Within HISS, Ba2SeH2 (space group I4/mmm) (remark: without LO-TO splitting) is found to have a maximum zone-center phonon frequency (no LO-TO splitting) of 882 1/cm. Rb2BiOF5 (space group I4mm) was studied in SevenNet-0 (machine-learned potential), where its volume per atom equals 22 Å^3/atom. Ga2Al3P4As (space group Imm2) (-2.4% biaxial strain in the (010) plane) was studied in r2SCAN, where its volume per atom equals 20 Å^3/atom. Within r2SCAN+rVV10, Pt2CdCu (space group #99) is found to have an E_form of -0.1 eV atom⁻¹. fcc palladium (+0.8% (110) biaxial strain) was studied in HSE06, where its volume per atom equals 15 Å^3/atom. Measurements on unstrained Pd (Fm-3m) find a volume of 14.71 Å³/atom (diffraction). Within HISS+SOC, Sc4Nb4Sn3Ge (space group I4mm) is found to have a volume per atom of 21 Å^3/atom. In2Al3P4Sb (space group R3m) (-1% biaxial strain in the (11-20) plane) was studied in PBEsol, where its ΔE vs. the undeformed cell equals 2.100 meV atom⁻¹ and its avg. in-plane stress (+ = tension) equals -1.408 GPa. PdAuAgIn (space group I-4m2) (-3.6% biaxial strain in the (100) plane) was studied in PBEsol, where its calculated E_gap equals 0.0 eV.